Computed values

- AlCrO3 [R-3]: DFT-HSE06 calculated min. direct gap 5.37 eV
- K2BeSiS4 [Fddd]: DFT-HSE06 calculated min. direct gap 4.74 eV
- Sr2Pa2O7 [Fd-3m]: DFT-HSE06 calculated min. direct gap 2.94 eV
- strontium aluminum niobate [Fm-3m]: DFT-HSE06 calculated min. direct gap 4.52 eV, calculated fundamental gap including spin–orbit effects 4.48 eV
- alpha-zinc diphosphide [P43212]: DFT-HSE06 calculated min. direct gap 2.26 eV; vs experiment: smallest direct gap = 2.46 eV (at an unstated temperature)
- Mg2HfTe4 [Cmmm]: DFT-HSE06 calculated min. direct gap 0.90 eV
- Cs2K2MgIn2As4 [Pccm]: DFT-HSE06 calculated min. direct gap 1.47 eV
- MgGa2GeO6 [R3]: DFT-HSE06 calculated min. direct gap 4.99 eV, calculated fundamental gap including spin–orbit effects 4.82 eV
- InBrCl2 [C2/m]: DFT-HSE06 calculated min. direct gap 4.46 eV, calculated fundamental gap including spin–orbit effects 4.15 eV
- tungstia [I-42d]: DFT-HSE06 calculated min. direct gap 4.68 eV, ρ_calc 5.76 g cm⁻³, energy relative to competing phases 21 meV atom⁻¹; vs experiment: WO3 (P21/c): smallest direct gap = 3.5 eV (direct optical gap, photoelectrochemical), density = 7.16 g/cm³
- LiBiO2(OH)2 [C2/m]: DFT-HSE06 calculated min. direct gap 2.99 eV
- Be2Si4C5 [P42/nmc]: DFT-r2SCAN calculated min. direct gap 1.18 eV